GGA-PBE predicts that rutile germanium(IV) oxide (space group P4$_2$/mnm, No. 136) ((001) in-plane biaxial strain of +1.5%) (remark: doubtful) has a low-frequency dielectric constant of 17.3. Measurements on unstrained GeO2 (P42/mnm) find a static permittivity of 14.5 (single crystal, in the basal plane, infrared reflectance).